Computed values

TiPd<sub>7</sub> in #225; r2SCAN+SOC; volume 15 Å³ per atom
AgBi3O6 in P2/m; HSE06; volume 15 Å³ per atom
ordered Ge<sub>0.3</sub>Si<sub>0.7</sub> in #160, +1.5% isotropic strain within the (0001) plane; r2SCAN; volume 21 Å³ per atom
W4Ru in I4/m; PET-OMAD-S (machine-learned potential); volume 15 Å³ per atom
ordered Sr<sub>1.5</sub>Ca<sub>0.5</sub>SnO<sub>4</sub> in #6; rigid-ion Morse (force field); volume 15 Å³ per atom
Zr2PdSb3 in P-4m2; PET-MAD-S 1.6 (machine-learned potential); volume 23 Å³ per atom
ZrCu<sub>5</sub>Sb in #123; r2SCAN+SOC; volume 16 Å³ per atom
Ti<sub>2</sub>WRh<sub>3</sub> in #123; SevenNet-l3i5 (machine-learned potential); volume 15 Å³ per atom
hexagonal-diamond Ge; PBEsol; volume 23 Å³ per atom [measured: Ge (Fd-3m): volume = 22.63 Å³/atom (298 K, diffraction)]
titanite-type CaGe2O5 in C2/c, -1% uniaxial strain along [010]; LDA; volume 11 Å³ per atom [measured: unstrained CaGe2O5 (P1): volume = 11.28 Å³/atom (diffraction)]
Ta8Al in I4/mmm, +0.5% biaxial strain in the (001) plane; r2SCAN; volume 18 Å³ per atom
MoIn<sub>4</sub> in #229; TM; volume 25 Å³ per atom
NbVMo in #156; SevenNet-l3i5 (machine-learned potential); volume 16 Å³ per atom
ordered MgSi<sub>0.5</sub>Ge<sub>0.5</sub>As<sub>2</sub> in #82; HSE06; volume 24 Å³ per atom
NbCoNiSi<sub>2</sub> in #119; PBEsol; volume 13 Å³ per atom
ordered Lu<sub>2</sub>CS<sub>0.5</sub>Se<sub>0.5</sub> in #187; HSE06; volume 18 Å³ per atom